Q: What does PBEsol give for tetragonal SrAl₂HfO₆ (P4/mmm, no. 123) (remark: doubtful: it includes the strain energy of another functional's geometry)?
A: The formation enthalpy is -2.98 eV per atom.

Q: What does PBE+D3(BJ) give for hexagonal YVSe₂Te₂ (P6̄m2, no. 187)?
A: The formation enthalpy is -0.71 eV per atom.

Task: estimate the PBEsol result for Mg2InGa3O8 (R-3m).
Answer: formation enthalpy -2.16 eV per atom

Q: What does PBE give for monoclinic In₃As₂Sb (Cm, no. 8)?
A: The formation enthalpy is -0.18 eV per atom.

Task: estimate the PBE result for orthorhombic SrCaZr₂O₆ (Imm2, no. 44).
Answer: formation enthalpy -3.29 eV per atom

Q: What does PW91 give for cubic Ag₄In₇Sn (P4̄3m, no. 215)?
A: The formation enthalpy is -0.03 eV per atom.

Q: What does MACE-MPA-0 (machine-learned potential) give for rhombohedral InAlPSb (R3m, no. 160)?
A: The formation enthalpy is -0.24 eV per atom.

Q: What does PET-OMat-S (machine-learned potential) give for TaSi2CGe2 (Imm2)?
A: The formation enthalpy is 0.29 eV per atom.

Q: What does PBE+U give for Fe6NbPb4O16 (C2)?
A: The formation enthalpy is -1.72 eV per atom.

Q: What does PET-OMat-S (machine-learned potential) give for Y2Sc2InN5 (R3m)?
A: The formation enthalpy is -1.41 eV per atom.

Q: What does SevenNet-l3i5 (machine-learned potential) give for trigonal SnSi₄C₅ (P3m1, no. 156)?
A: The formation enthalpy is 0.05 eV per atom.

Task: estimate the PBE result for hexagonal AgIn₂ (P6/mmm, no. 191).
Answer: formation enthalpy 0.13 eV per atom

Q: What does r2SCAN give for rhombohedral GeSiCSn (R3m, no. 160) (remark: doubtful: it includes the strain energy of another functional's geometry)?
A: The formation enthalpy is 0.49 eV per atom.

Experimentally, HfTiO4 (orthorhombic alpha-PbO2 type, disordered, Pbcn) has a formation enthalpy of -2034 kJ/mol (powder, 298 K, oxide-melt solution calorimetry with tabulated oxide enthalpies).
Task: estimate the PBE result for orthorhombic HfTiO₄ (hafnium titanate) (Pmmn, no. 59).
Answer: formation enthalpy -3.11 eV per atom

Task: estimate the PET-MAD-S 1.6+D3(BJ) (machine-learned potential) result for orthorhombic InAlN₂ (Pna2₁, no. 33).
Answer: formation enthalpy -0.92 eV per atom

Task: estimate the r2SCAN result for tetragonal HfZr₂TiS₈ (P4̄2m, no. 111) (remark: doubtful: it includes the strain energy of another functional's geometry).
Answer: formation enthalpy -1.49 eV per atom